Calculated properties

We ran MACE-MPA-0 (machine-learned potential) on α-Al2O3 (space group No. 167) ((0001) in-plane biaxial strain of -1.2%) and found that its volume is 8.6 Å³/atom. As measured, unstrained Al2O3 (R-3c) has a volume of 8.47 Å³/atom (diffraction).

When TiSbI (space group No. 156) (at 1 GPa) is calculated with r2SCAN+rVV10+SOC, the volume is 27.6 Å³/atom.

When SnSi3 (space group No. 42) is calculated with GFN1-xTB (tight binding), the volume is 25.4 Å³/atom.

When Sb (space group Pm-3m) is calculated with DFT-r2SCAN, the volume is 29.5 Å³/atom. When Sb (Pm-3m) is measured, the volume is 31.55 Å³/atom (diffraction).

When rutile NbO2 is calculated with DFT-PBE, the volume is 12.0 Å³/atom. Experimentally, NbO2 (I41/a) has a volume of 11.59 Å³/atom (diffraction).

We ran PET-OMat-S (machine-learned potential) on ScInAl2N4 (space group No. 82) and found that its volume is 12.8 Å³/atom.

We ran DFT-PBE on O3-NaTiS2 (space group R-3m) and found that its volume is 18.4 Å³/atom. As measured, it has a volume of 17.87 Å³/atom (diffraction).

We ran r2SCAN+D3(BJ)-ATM on MgZn3S4 (space group No. 156) and found that its volume is 20.1 Å³/atom.

We ran SevenNet-l3i5 (machine-learned potential) on cubic perovskite PbSnO3 (at 9 GPa) and found that its volume is 13.3 Å³/atom. When PbSnO3 (Fd-3m) at ambient pressure is measured, the volume is 15.39 Å³/atom (diffraction).

When SnMgSi2O6 (space group No. 15) is calculated with DFT-PBEsol, the volume is 13.3 Å³/atom.

We ran WC on LaYN2 (space group No. 2) and found that its volume is 16.4 Å³/atom.

When MgIn2O4 (space group I4/mmm) is calculated with MACE-MPA-0 (machine-learned potential), the volume is 12.1 Å³/atom.